DFT results

According to r2SCAN+rVV10, the rubidium potassium gallium oxide Rb₃KGa₄O₈ (space group No. 19) has a mean atomic volume of 15.7 Å³ per atom.

At the r2SCAN level, BeCP₂ (space group No. 122) shows a mean atomic volume of 12.2 Å³ per atom.

At the r2SCAN level, the cobalt sulfide CoS (space group No. 160) shows a mean atomic volume of 13.2 Å³ per atom. In experiments on CoS (P63/mmc), the volume is 12.66 Å³/atom (diffraction).

At the HSE06 level, the cerium thorium oxide CeTh₇O₁₆ (space group No. 225) shows a mean atomic volume of 14.3 Å³ per atom.

According to r2SCAN, Mn₂NSe (space group No. 122) has a mean atomic volume of 16.5 Å³ per atom.

At the r2SCAN level, CaSiTeO₆ (space group No. 182) shows a mean atomic volume of 11.9 Å³ per atom.

According to r2SCAN+U, the copper cobalt aluminum oxide Cu₄Co₃AlO₈ (space group No. 10) has a mean atomic volume of 9.9 Å³ per atom.

At the HSEsol level, Al2Ti2GeO9 (space group C2/c) shows a mean atomic volume of 9.3 Å³ per atom.

According to r2SCAN+U, the barium copper oxide BaCu₆O₄ (space group No. 98) has a mean atomic volume of 15.6 Å³ per atom.

According to r2SCAN+U, the lithium magnesium titanium oxide Li₂MgTiO₄ (space group No. 12) has a mean atomic volume of 9.0 Å³ per atom.

According to HSE06, MgHgSi₂As₄ (space group No. 82) has a mean atomic volume of 23.7 Å³ per atom.

At the r2SCAN level, the lithium vanadium oxide LiVO₃ (space group No. 4) shows a mean atomic volume of 13.9 Å³ per atom.